First-principles data

BiSb₃Se₃Te₃ (Cm, no. 8), Se-site P (site 2 of 3), 1 out of 9
functional: PBE+D3
remark: doubtful
total magnetic moment per cell: 0.000 Bohr magnetons
maximum site-projected spin moment: 0.000 Bohr magnetons

SnHgTi₂ (Pmmm, no. 47), Sn-site Bi, 25% Bi substitution
functional: DFT (r2SCAN)
density of electronic states g(E) within roughly 0.4 eV on either side of the Fermi level: 0.725 states/eV per atom

Ru₂MoNb (P4/mmm, no. 123)
functional: DFT (PBE)
density of electronic states g(E) within roughly 0.4 eV on either side of the Fermi level: 1.070 states/eV per atom

NbTiCN(112̄0) (R3m, no. 160), 4.6 Å thick
functional: DFT (PBE)
density of electronic states g(E) within roughly 0.2 eV on either side of the Fermi level: 0.454 states/eV per atom

ZnMgSe₂(112̄0) (R3m, no. 160), 8.2 Å thick
functional: PBEsol+D3(BJ)
E_vac − E_CBM: 3.72 eV

GaNbS2Se2 (Pm)
functional: optB88-vdW
formation enthalpy: -0.74 eV per atom

Cd₃SeTe₂ (P3m1, no. 156), neutral Cd vacancy (next to 4 Te), 24-site supercell, all Δμ = 0 relative to the elemental phases
functional: DFT (PBE)
E_f: 2.47 eV

Ir₄SiGe₃ (R3, no. 146), neutral Ir antisite on the Ge site, 32-site supercell
functional: DFT (PBE)
density of electronic states g(E) within roughly 0.4 eV on either side of the Fermi level: 0.391 states/eV per atom

niobium nitride(110) (I4₁md, no. 109), 7.2 Å thick
functional: DFT (PBEsol)
E_vac − E_CBM: 2.77 eV

ZrTiSr₂O₆ (P4/mmm, no. 123)
functional: DFT (PBEsol)
density: 5.255 g/cm³
average nearest-neighbor distance: 2.142 Å
lattice constant a: 5.664 Å
c-axis length: 4.041 Å
average nearest-neighbor distance around Sr (CN = 12): 2.841 Å

HfTi2Co3Ge2Si (Pm)
functional: DFT (PBEsol)
calculated band gap: 0.00 eV

WMo2S6, neutral W-on-Mo antisite in a sheet, 36-atom cell, from the pure elements
functional: DFT (PBEsol)
E_f: 0.18 eV

Ga2SeS (R3m), sheet, 1 layer
functional: r2SCAN+D3(BJ)
remark: doubtful: it includes the strain energy of another functional's geometry
formation enthalpy: -0.69 eV per atom

InI (Cmcm)
functional: DFT (r2SCAN)
lattice constant a: 4.882 Å
b lattice parameter: 12.89 Å
c-axis length: 4.816 Å
density: 5.299 g/cm³
average nearest-neighbor distance: 3.222 Å
min. internuclear distance: 3.222 Å
experimental value: a = 4.75, b = 12.76, c = 4.91 Å (diffraction, on the paper's own axes), density = 5.31 g/cm³ (orthorhombic, 298 K)

SnSiO₄ (C222₁, no. 20), O-site Cl (site 2 of 2), 12.5% Cl substitution
functional: PBE0@PBE
calculated energy of the lowest unoccupied state relative to the highest occupied state: 2.098 eV
total magnetic moment per cell: 1 Bohr magnetons
maximum site-projected spin moment: 0.250 Bohr magnetons

AlIn₅As₄P₂ (Pmm2, no. 25)
functional: DFT (r2SCAN)
cell volume per atom: 26.5 Å³ per atom

Ir₃Hf (Pm3̄m, no. 221), neutral Ir vacancy, 32-site supercell
functional: DFT (r2SCAN)
average outward breathing displacement of the defect's nearest neighbours: -0.012 Å
maximum atomic displacement in the host lattice: 0.049 Å

anatase-type ZrO2 (I41/amd), (001) surface, 13.3 Å film
functional: DFT (PBE)
ionization energy: 5.91 eV

BeZn3S3Te (R3m)
functional: DFT (PBEsol)
density: 4.445 g/cm³
average nearest-neighbor distance: 2.315 Å
average nearest-neighbor distance around Te (CN = 4): 2.491 Å

SnSi2CGe2 (P3m1), B substituting for Si (next to 1 C), under -2% of biaxial strain in the (0001) plane (on the ordered crystal's own axes), 25% B
functional: r2SCAN0
remark: doubtful
total magnetic moment per cell: 0.124 Bohr magnetons
maximum site-projected spin moment: 0.045 Bohr magnetons

SnCSi₆ (R3m, no. 160), Sn-site Sb, 1 out of 4
functional: optB86b-vdW
density of electronic states g(E) within roughly 0.4 eV on either side of the Fermi level: 0.175 states/eV per atom

FeLaSi(101) (P4/nmm, no. 129), 10.5 Å thick
functional: DFT (PBEsol)
remark: doubtful
surface energy per unit area: 1.50 J m-2

MgCuAl2 (Cmcm), (001) surface, 14.2 Å film
functional: MACE-MPA-0 (machine-learned potential)
surface energy per unit area: 1.17 J m-2

W₂Nb(100) (I4/mmm, no. 139), 6.4 Å thick
functional: DFT (PBE)
average nearest-neighbor distance: 2.645 Å
separation of the film's two opposite outermost atomic planes: 4.934 Å
min. internuclear distance: 2.563 Å